DFT results

HfRhSi (space group P-62m) by vdW-DF-cx (remark: doubtful: it includes the strain energy of another functional's geometry) → energy of formation -1.06 eV per atom
cubic ReO3 by optB88-vdW (remark: doubtful) → density of states within about 0.4 eV of the Fermi level 0.284 states/eV per atom
WMoS4 (space group R3m), In substituting for Mo, 1 in 4 by PBE+D3(BJ) → calculated widest gap near the Fermi level 0.558 eV, calculated gap between filled and empty levels 0.000 eV [observed: Mo0.5W0.5S2 (R3m): band gap = 2.2 eV (nanostructure, 1 layer, 295 K, scanning tunnelling spectroscopy)]
ordered In0.5Ga0.5S, sheet by PBE+D4 (remark: doubtful) → electron affinity 4.40 eV
Mg2Be4P3N (space group Cm, monoclinic), (010) surface, 3.5 Å film by HSE06@PBE → calculated band gap 3.17 eV
zircon-type CaCrO4, (110) surface, 13.0 Å film by B3LYP (remark: doubtful) → calculated smallest direct gap 3.816 eV
Y3BiO4Cl4, sheet by DFT (PBE) (remark: doubtful: it includes the strain energy of another functional's geometry) → energy of formation -2.62 eV per atom
Ge7Si (space group C2/m), (110) surface, 13.0 Å film, hydrogen-capped by DFT (PBEsol) → distance between the film's outermost nuclei other than H 10.48 Å, shortest distance between two atoms other than H 2.389 Å
Pd2PtAu2Ag (space group Amm2) by DFT (PBEsol) → volume 15.7 Å³ per atom
CoNi2Si6 (space group P-3m1), neutral Ni vacancy, 36-atom cell by DFT-LDA → density of states within about 0.4 eV of the Fermi level 0.257 states/eV per atom
SiO2, (001) film, about 9 Å thick, with Se for the outermost O by DFT (PBE) → mean distance to the nearest neighbour 1.697 Å, height between the outermost atoms 9.935 Å, distance from a replaced site to the nearest atom of the rest of the film 2.085 Å
Ga3PAs2 (space group Imm2) by PET-OMat-S+D3(BJ) (machine-learned potential) → volume 22.0 Å³ per atom
CoCuAl2 (space group P4/mmm, tetragonal), (110) surface, 4.0 Å film by DFT (PBEsol) → net moment 0.15 μB per atom
wurtzite AlN (space group P63mc, hexagonal) by PET-OMAD-S (machine-learned potential) → energy of formation -1.49 eV per atom [observed: formation enthalpy = -75 kcal/mol (298 K)]
FeOF (space group Pmn21, orthorhombic) by DFT (PBEsol) (remark: doubtful) → calculated widest gap near the Fermi level 0.863 eV, calculated gap between filled and empty levels 0.863 eV
PtSSe (space group P3m1, trigonal), sheet, 1 layer by DFT (PBEsol) (remark: doubtful) → electron affinity 4.08 eV
Li8H6O6BrCl (space group Pm) by HSE06@PBE → calculated band gap 6.26 eV
ferroelectric orthorhombic ZrO2, (100) surface, 10.6 Å film by RPBE (remark: doubtful: the cells may differ in a second way, such as a distortion that only some of them made, so their differences needn't come from the stated change) → ionization potential 6.78 eV
TiRuO4 (space group Cmmm, orthorhombic), (100) surface, 6.4 Å film by PET-OMat-S (machine-learned potential) → surface energy 0.78 J/m²
MgZn3O4 (space group P3m1), N substituting for O (site 1 of 4), 1 in 16 by DFT-LDA (remark: doubtful: the moment doesn't fit the electron count, so bands are partly filled on this k-mesh) → net spin moment of the cell 0.755 μB, largest spin moment on one atom 0.418 μB
Cs2LiGaF6 (space group P-3m1, trigonal), neutral cesium vacancy, 30-atom cell, from the pure elements by DFT (PBEsol) → defect formation energy 6.97 eV
TaWMo2S8 (space group Pmm2), neutral S-on-Mo antisite (site 2 of 2), 24-atom cell by PBE+D3(BJ) → mean outward shift of the defect site's first shell of neighbours 0.037 Å, largest shift of a host atom 0.056 Å
MgHg2STe2 (space group P3m1, trigonal), (11-20) surface, 4.5 Å film by DFT (PBEsol) → electron affinity 3.78 eV
ScSi2NbO8 (space group I-4m2), neutral Nb-on-Si antisite (site 2 of 2), 36-atom cell, from the pure elements by r2SCAN meta-GGA (remark: doubtful: it includes the strain energy of another functional's geometry) → defect formation energy 3.41 eV